InGaP2 (P3m1) was studied in PBE, where its volume per atom equals 23.8 Å³/atom.
Within PBEsol, InS (indium monosulfide) (No. 62) is found to have a volume per atom of 22.9 Å³/atom. In experiments on it, the volume is 23.28 Å³/atom (diffraction).
SnPb4S2Te3 (No. 12) ((001) biaxial strain, ε = +0.5%) was studied in PET-OMat-S (machine-learned potential), where its volume per atom equals 31.8 Å³/atom.
GaScY2N4 (No. 166) was studied in r2SCAN, where its volume per atom equals 12.5 Å³/atom.